Simulation summary

MgCd4Se5 [R3m], +1.2% biaxial strain in the (0001) plane; PET-OMAD-S (machine-learned potential); atomic volume 28.1 Å3/atom
Ta2Zr2Ru intermetallic [I4/mmm, tetragonal]; BLYP; atomic volume 20.0 Å3/atom
lanthanum nickel germanide (La2Ni3Ge) [P-6m2, hexagonal], +0.5% (0001) biaxial strain; HSE06 hybrid DFT; atomic volume 20.2 Å3/atom
barium tantalum oxide (Ba2Ta2O7) [Cmcm, orthorhombic], at 20 GPa; DFT (PBEsol); atomic volume 12.5 Å3/atom
calcium iron sulfide (CaFe2S4) [I4/m, tetragonal]; r2SCAN meta-GGA; atomic volume 22.3 Å3/atom
titanium lead germanide (Ti8PbGe3) [Imm2, orthorhombic], at 7.5 GPa; DFT (PBEsol); atomic volume 15.3 Å3/atom
Cd3Be3S2Se4 [P3m1, trigonal]; HSE06 hybrid DFT; atomic volume 21.6 Å3/atom
Sr2TaNO3 [Cmcm, orthorhombic]; OFR2; atomic volume 14.7 Å3/atom
lanthanum ruthenium germanide (La2RuGe) [Amm2, orthorhombic]; DFT (PBEsol); atomic volume 24.2 Å3/atom
Ba2CuAgCd2S5 [Cm, monoclinic]; HSE06 hybrid DFT; atomic volume 24.1 Å3/atom
tantalum cobalt silicide (Ta4CoSi) [I422, tetragonal], -1.6% uniaxial strain parallel to [110]; HSE03+SOC; atomic volume 15.6 Å3/atom
tantalum niobium germanide (TaNbGe) [Fmmm, orthorhombic]; HSE06 hybrid DFT; atomic volume 16.8 Å3/atom
SiSn [Pmma]; HSE06 hybrid DFT; atomic volume 26.8 Å3/atom
Sc3Cu2Zn intermetallic [P4/mmm, tetragonal]; r2SCAN meta-GGA; atomic volume 17.5 Å3/atom
Hf2Mn3Ir [R-3m], -1% biaxial strain in the (11-20) plane; DFT (PBEsol) (remark: not the ground state; doubtful); atomic volume 14.3 Å3/atom
cobalt indium germanide (Co3In2Ge) [Cmmm, orthorhombic]; r2SCAN meta-GGA; atomic volume 13.9 Å3/atom
scandium aluminum nitride (Sc2AlN3) [Immm, orthorhombic], at 2.5 GPa; PET-OMat-S (machine-learned potential); atomic volume 10.5 Å3/atom
alpha-GeTe, +1% uniaxial strain parallel to [11-20]; MS0; atomic volume 26.3 Å3/atom; vs experimental value: unstrained GeTe (Fm-3m): volume 26.81 Å³/atom (diffraction)
w-InN, -1.5% (10-10) biaxial strain; r2SCAN meta-GGA; atomic volume 15.4 Å3/atom; vs experimental value: unstrained InN (P63mc): volume 15.39 Å³/atom (diffraction)
Se [C2/c]; PET-OMAD-S+D3(BJ) (machine-learned potential); atomic volume 23.9 Å3/atom; vs experimental value: Se (P21/c): volume 29.81 Å³/atom (299 K, diffraction)
CuCOBr [Pmn21, orthorhombic]; PET-OMAD-S+D3(BJ) (machine-learned potential); atomic volume 18.4 Å3/atom
Cd3ZnSe4 [R3m]; OFR2; atomic volume 26.8 Å3/atom
zirconium hafnium boride (ZrHf2B6) [P6/mmm, hexagonal]; DFT (PBEsol); atomic volume 9.8 Å3/atom
Al5Ga [C2]; r2SCAN+SOC; atomic volume 22.8 Å3/atom
barium manganese oxide (Ba2MnO3) [Immm, orthorhombic]; PET-OMat-S (machine-learned potential); atomic volume 18.1 Å3/atom; vs experimental value: Ba2MnO3 (Cc): volume 17.88 Å³/atom (diffraction)
HfV2N [P4/nmm]; HSE12s; atomic volume 12.6 Å3/atom
TlScF6 [R-3]; r2SCAN+rVV10; atomic volume 14.3 Å3/atom
2H-WS2, +0.75% (0001) biaxial strain; vdW-DF; atomic volume 20.0 Å3/atom; vs experimental value: unstrained WS2 (P63/mmc): volume 17.68 Å³/atom (diffraction)
Ge5Sn [P3m1, trigonal]; DFT (PBEsol); atomic volume 24.8 Å3/atom
Ca2CuO2I [R-3m, rhombohedral]; PET-OMAD-S+D3(BJ) (machine-learned potential); atomic volume 19.3 Å3/atom
Cs2KNaOAt2 [Immm]; DFT (PBEsol); atomic volume 38.4 Å3/atom
YZrAs [P4/nmm]; optB88-vdW; atomic volume 22.5 Å3/atom